Crystal & Space group & System & Functional & Remark & Result & observed \\
\hline
Lu2Pd2Pb & P4/mbm & - & r2SCAN meta-GGA & - & cell length a 7.716 Å; lattice constant c 3.595 Å; density ρ 11.95 g/cm³; average nearest-neighbour interatomic distance 2.855 Å & a = 7.693, c = 3.56 Å (diffraction) \\
K2TaNbO6 & C2 & - & HSE06@PBE & - & computed E$_{gap}$ 5.83 eV & KTa0.5Nb0.5O3 (alloy): band gap 3.6 eV \\
ordered Ga$_{0.5}$Al$_{1.5}$O$_{3}$ & R$\bar{3}$ & +2% biaxial (0001) strain at constant perpendicular cell length & DFT (PBEsol) & - & static k value 11.0 & - \\
SiO2 & Fd-3m & - & PET-OMAD-S (machine-learned potential) & - & V/N 17.1 Å3/atom & volume 15.04 Å³/atom (diffraction) \\
rutile tin(IV) oxide & - & +3% biaxial (001) strain at constant perpendicular cell length & DFT (PBE) & without LO-TO splitting & highest optical phonon frequency at Γ 638 cm^-1 & unstrained SnO2 (rutile, P42/mnm): highest zone-centre phonon 779.5 cm⁻¹ (powder, 80 K, Raman spectroscopy) \\
ordered Sn$_{0.25}$Ge$_{0.25}$Si$_{0.5}$O$_{2}$ & Pmmm & - & r²SCAN+rVV10 & - & CBM effective mass 0.32 mₑ & - \\
BaSnNb$_{2}$O$_{6}$ & P4/mmm & biaxially strained by -2% in the (001) plane & DFT (PBE) & - & density of states N(E) averaged over approximately E$_{F}$ ± 0.2 eV 0.309 states/eV per atom & - \\
ordered CdSe$_{0.4}$Te$_{0.6}$ & R3m & sheared by +3.38% between the [1$\bar{1}$00] and [11$\bar{2}$0] axes & DFT (PBE) & - & average nearest-neighbour interatomic distance 2.751 Å; distance from selenium to the closest atom in its first coordination shell 2.684 Å; maximum first-shell Se–neighbour separation r$_{max}$ 2.766 Å & - \\
HfZr3Si4 & Pm & on the lattice of HfTi3Si4 & LAK & - & density of states N(E) averaged over approximately E$_{F}$ ± 0.2 eV 0.193 states/eV per atom & - \\
pyrochlore cadmium osmate & - & - & DFT (PBEsol) & - & density of states N(E) averaged over approximately E$_{F}$ ± 0.4 eV 0.539 states/eV per atom & - \\
Ta$_{3}$C$_{2}$ & P6$_{3}$/mmc & - & DFT (PBE) & - & density of states N(E) averaged over approximately E$_{F}$ ± 0.2 eV 0.592 states/eV per atom & - \\
cubic perovskite rubidium lead trichloride & Pm$\bar{3}$m & 0.5 GPa & HSE06@PBE & - & computed minimum direct band gap 2.521 eV & - \\
IrCo$_{2}$ & P3m1 & -1% uniaxial deformation along [1$\bar{1}$00] & DFT (PBE) & - & cell length a 2.626 Å; lattice constant c 12.31 Å; density ρ 13.91 g/cm³; average nearest-neighbour interatomic distance 2.526 Å; distance from cobalt to the closest atom in its first coordination shell 2.458 Å; maximum first-shell Co–neighbour separation r$_{max}$ 2.653 Å & - \\
TiPb$_{2}$TaO$_{6}$ & Fm$\bar{3}$m & - & rSCAN & - & density of states N(E) averaged over approximately E$_{F}$ ± 0.2 eV 0.298 states/eV per atom & - \\
ordered Sn$_{0.25}$Si$_{1.25}$Ge$_{0.5}$C & P3m1 & biaxially strained by +1% in the (10$\bar{1}$0) plane & DFT (PBE) & - & V/N 14.9 Å3/atom & - \\
GeZrO$_{4}$ & P$\bar{4}$m2 & - & LDA+U & doubtful & hole effective mass m$_{h}$* harmonically averaged over directions 1.438 mₑ & - \\
Cd$_{2}$ZnCl$_{6}$ & P$\bar{3}$m1 & +3% uniaxial deformation along [11$\bar{2}$0] & DFT (PBE) & doubtful & hole effective mass m$_{h}$* harmonically averaged over directions 1.409 mₑ & - \\
barium ferroniobate & P4/mmm & ordered P4/mmm structure with 33% unlike-atom pairs & DFT (PBEsol) & - & magnetic moment per atom 0.40 μ_B/atom & - \\
NaScMnO4 & Imma & - & PBE+U & - & magnetic moment per atom 0.43 μ_B/atom & - \\
ordered CoGe$_{0.5}$Si$_{0.5}$ & P2$_{1}$/m & - & MACE-MPA-0 (machine-learned potential) & - & V/N 12.4 Å3/atom & - \\
ordered Sn$_{0.5}$Si$_{0.5}$C & P3m1 & - & DFT (PBEsol) & - & computed minimum direct band gap 1.890 eV & - \\
Eu$_{4}$Ag$_{3}$InAs$_{4}$ & P$\bar{6}$m2 & - & DFT-LDA & - & E$_{f}$ -0.76 eV atom⁻¹ & - \\
SrAlGe & P$\bar{6}$m2 & lattice fixed to that of BaAlGe & MACE-MPA-0 (machine-learned potential) & without LO-TO splitting & highest optical phonon frequency at Γ 278 cm^-1 & - \\
LiCdH2 & P4/mmm & at 10 GPa & r2SCAN meta-GGA & - & V/N 10.1 Å3/atom & - \\